AgNa$_2$YCl$_6$ (R3, No. 146), at the lattice parameters of KNa$_2$YCl$_6$; PBEsol (remark: without LO-TO splitting); highest zone-center phonon 261 cm-1
alpha-quartz silicon dioxide (P3$_2$21, No. 154), +1% biaxial strain parallel to (0001); r2SCAN (remark: without LO-TO splitting); highest zone-center phonon 1165 cm-1 [measured: unstrained SiO2 (P3221): highest zone-centre phonon 1157 cm⁻¹ (1.5 K, infrared reflectivity fit)]
InGa$_5$BAs$_7$ (R3m, No. 160), -3% uniaxial strain parallel to [0001]; r2SCAN (remark: without LO-TO splitting); highest zone-center phonon 650 cm-1
MgCd4O5 (I-4); MACE-MPA-0 (machine-learned potential) (remark: without LO-TO splitting); highest zone-center phonon 476 cm-1